Ba2NdCu3O6 in P4/mmm, tetragonal was studied in r²SCAN (remark: 4f moments left out), where its highest magnetic moment on any atom equals 0.50 μ_B, its net magnetization equals 0.00 T, its absolute value of the spin polarization at EF equals 0.00 % and its lowest energy among non-FM spin configurations, referenced to FM equals -61 meV per magnetic atom. Measurements on Ba2NdCu3O6 (P4/mmm) find an ordered moment of 0.76 μB (for Nd, along c, 0 K).
Within r²SCAN, Fe5Co3 in Pn-3m is found to have a highest magnetic moment on any atom of 2.89 μ_B, a net magnetization of 2.45 T, an absolute value of the spin polarization at EF of 37 % and a lowest energy among non-FM spin configurations, referenced to FM of 178 meV per magnetic atom.
Within r²SCAN+U, MnP4O12 in Pbcn (remark: the magnetic order is undecided) is found to have a highest magnetic moment on any atom of 2.57 μ_B, a net magnetization of 0.15 T and a lowest energy among non-FM spin configurations, referenced to FM of 0.0 meV per magnetic atom.
Within r²SCAN+U, NaMnVO4 in Pnma, orthorhombic is found to have a highest magnetic moment on any atom of 4.13 μ_B, a net magnetization of 0.00 T and a lowest energy among non-FM spin configurations, referenced to FM of -5 meV per magnetic atom.
Within r²SCAN, Sc7Ge2Te2 in Imm2 is found to have a highest magnetic moment on any atom of 0.41 μ_B, a net magnetization of 0.00 T, an absolute value of the spin polarization at EF of 0.00 % and a lowest energy among non-FM spin configurations, referenced to FM of -10 meV per magnetic atom.
Sr4Fe6O13 in Iba2, orthorhombic was studied in HSE06, where its highest magnetic moment on any atom equals 3.84 μ_B, its net magnetization equals 0.00 T and its lowest energy among non-FM spin configurations, referenced to FM equals -203 meV per magnetic atom.
Within r²SCAN+rVV10, Ag2SnF7 in C2/c, monoclinic is found to have a highest magnetic moment on any atom of 0.48 μ_B, a net magnetization of 0.00 T and a lowest energy among non-FM spin configurations, referenced to FM of -69 meV per magnetic atom.
Ca2NdRuO6 in Pc, monoclinic was studied in r²SCAN (remark: 4f moments left out), where its highest magnetic moment on any atom equals 1.60 μ_B, its net magnetization equals 0.00 T and its lowest energy among non-FM spin configurations, referenced to FM equals -15 meV per magnetic atom.
Within HSE06, copper metavanadate in P-1, triclinic (remark: the magnetic order is undecided) is found to have a highest magnetic moment on any atom of 0.76 μ_B and a net magnetization of 0.10 T. Experimentally, it has an ordered moment of 0.7 μB (triclinic, for Cu, 0 K, powder neutron diffraction with NMR extrapolation).
Within r²SCAN+rVV10, VTe3 in Cmcm, orthorhombic is found to have a highest magnetic moment on any atom of 1.06 μ_B, a net magnetization of 0.00 T, an absolute value of the spin polarization at EF of 0.00 % and a lowest energy among non-FM spin configurations, referenced to FM of -19 meV per magnetic atom.
Within r²SCAN, Ti5Ga3 in I4/mcm, tetragonal is found to have a highest magnetic moment on any atom of 0.81 μ_B, a net magnetization of 0.36 T, an absolute value of the spin polarization at EF of 12 % and a lowest energy among non-FM spin configurations, referenced to FM of 10 meV per magnetic atom.
Sc4FeAl3 in P4/mmm, tetragonal was studied in r²SCAN (remark: the magnetic order is undecided), where its highest magnetic moment on any atom equals 2.25 μ_B, its net magnetization equals 0.08 T, its absolute value of the spin polarization at EF equals 17 % and its lowest energy among non-FM spin configurations, referenced to FM equals 2 meV per magnetic atom.
Mn3Zn11 in Immm, orthorhombic was studied in r²SCAN (remark: the magnetic order is undecided), where its highest magnetic moment on any atom equals 3.87 μ_B, its net magnetization equals 0.00 T, its absolute value of the spin polarization at EF equals 0.00 % and its lowest energy among non-FM spin configurations, referenced to FM equals -5 meV per magnetic atom.
Within r²SCAN+U, Ba2MnTiO6 in R-3m, rhombohedral is found to have a highest magnetic moment on any atom of 2.65 μ_B, a net magnetization of 0.00 T and a lowest energy among non-FM spin configurations, referenced to FM of -6 meV per magnetic atom.
ErNbSi in I4/mmm, tetragonal was studied in r²SCAN (remark: 4f moments left out), where its highest magnetic moment on any atom equals 0.15 μ_B, its net magnetization equals 0.00 T, its absolute value of the spin polarization at EF equals 0.00 % and its lowest energy among non-FM spin configurations, referenced to FM equals -11 meV per magnetic atom.
Within r²SCAN, Ti4In2C in I4_1/amd, tetragonal is found to have a highest magnetic moment on any atom of 0.34 μ_B, a net magnetization of 0.15 T, an absolute value of the spin polarization at EF of 34 % and a lowest energy among non-FM spin configurations, referenced to FM of 7 meV per magnetic atom.
MgFeCrO4 in Imma, orthorhombic was studied in r²SCAN+U, where its highest magnetic moment on any atom equals 4.01 μ_B, its net magnetization equals 0.31 T and its lowest energy among non-FM spin configurations, referenced to FM equals -38 meV per magnetic atom.
Ti4C3Bi in R-3m, rhombohedral was studied in r²SCAN (remark: the magnetic order is undecided), where its highest magnetic moment on any atom equals 0.26 μ_B, its net magnetization equals 0.00 T, its absolute value of the spin polarization at EF equals 0.00 % and its lowest energy among non-FM spin configurations, referenced to FM equals -1 meV per magnetic atom.
Within r²SCAN, Mn5Ni8Sn3 in R-3m is found to have a highest magnetic moment on any atom of 3.82 μ_B, a net magnetization of 1.25 T, an absolute value of the spin polarization at EF of 34 % and a lowest energy among non-FM spin configurations, referenced to FM of 10 meV per magnetic atom.
Within r²SCAN, inverse perovskite Ti3InN is found to have a highest magnetic moment on any atom of 0.38 μ_B, a net magnetization of 0.00 T, an absolute value of the spin polarization at EF of 0.00 % and a lowest energy among non-FM spin configurations, referenced to FM of -14 meV per magnetic atom.
Within r²SCAN+U, BaNi3V2O8(OH)2 in R-3m is found to have a highest magnetic moment on any atom of 1.67 μ_B, a net magnetization of 0.00 T and a lowest energy among non-FM spin configurations, referenced to FM of -1 meV per magnetic atom.
Within r²SCAN+U, Fe2Ti2O7 in C2/m, monoclinic is found to have a highest magnetic moment on any atom of 3.94 μ_B, a net magnetization of 0.00 T and a lowest energy among non-FM spin configurations, referenced to FM of -49 meV per magnetic atom.
V3CSb in Cmcm, orthorhombic was studied in r²SCAN, where its highest magnetic moment on any atom equals 0.73 μ_B, its net magnetization equals 0.00 T, its absolute value of the spin polarization at EF equals 0.00 % and its lowest energy among non-FM spin configurations, referenced to FM equals -9 meV per magnetic atom.
Mn2Co21B6 in Fm-3m, cubic was studied in r²SCAN, where its highest magnetic moment on any atom equals 3.46 μ_B, its net magnetization equals 1.50 T, its absolute value of the spin polarization at EF equals 49 % and its lowest energy among non-FM spin configurations, referenced to FM equals 22 meV per magnetic atom.
Within r²SCAN, Mn2GeS4 in Pnma, orthorhombic is found to have a highest magnetic moment on any atom of 4.34 μ_B, a net magnetization of 0.00 T and a lowest energy among non-FM spin configurations, referenced to FM of -65 meV per magnetic atom. As measured, Mn2GeS4 (Pnma) has an ordered moment of 4.7 μB (orthorhombic, for Mn, 4.2 K).
PrCo2In in Pmma, orthorhombic was studied in r²SCAN (remark: 4f moments left out; the magnetic order is undecided), where its highest magnetic moment on any atom equals 2.03 μ_B, its net magnetization equals 0.55 T, its absolute value of the spin polarization at EF equals 5 % and its lowest energy among non-FM spin configurations, referenced to FM equals 2 meV per magnetic atom.
Dy4CoAl in F-43m, cubic was studied in r²SCAN (remark: 4f moments left out; the magnetic order is undecided), where its highest magnetic moment on any atom equals 0.23 μ_B, its net magnetization equals 0.01 T, its absolute value of the spin polarization at EF equals 14 % and its lowest energy among non-FM spin configurations, referenced to FM equals 1 meV per magnetic atom.
V2OF5 in P1, triclinic was studied in HSE06, where its highest magnetic moment on any atom equals 1.51 μ_B, its net magnetization equals 0.00 T and its lowest energy among non-FM spin configurations, referenced to FM equals -2 meV per magnetic atom.
Within r²SCAN, La12Co6Te in Im-3, cubic is found to have a highest magnetic moment on any atom of 0.96 μ_B, a net magnetization of 0.01 T, an absolute value of the spin polarization at EF of 3 % and a lowest energy among non-FM spin configurations, referenced to FM of -19 meV per magnetic atom.
MgV4O10 in Amm2, orthorhombic was studied in r²SCAN+U, where its highest magnetic moment on any atom equals 0.70 μ_B, its net magnetization equals 0.00 T and its lowest energy among non-FM spin configurations, referenced to FM equals -7 meV per magnetic atom.
NaHf2VF11 in C2/m, monoclinic was studied in r²SCAN+U, where its highest magnetic moment on any atom equals 2.28 μ_B, its net magnetization equals 0.00 T and its lowest energy among non-FM spin configurations, referenced to FM equals -1 meV per magnetic atom.
SmTiGe in I4/mmm, tetragonal was studied in r²SCAN (remark: 4f moments left out), where its highest magnetic moment on any atom equals 1.03 μ_B, its net magnetization equals 0.34 T, its absolute value of the spin polarization at EF equals 31 % and its lowest energy among non-FM spin configurations, referenced to FM equals 21 meV per magnetic atom.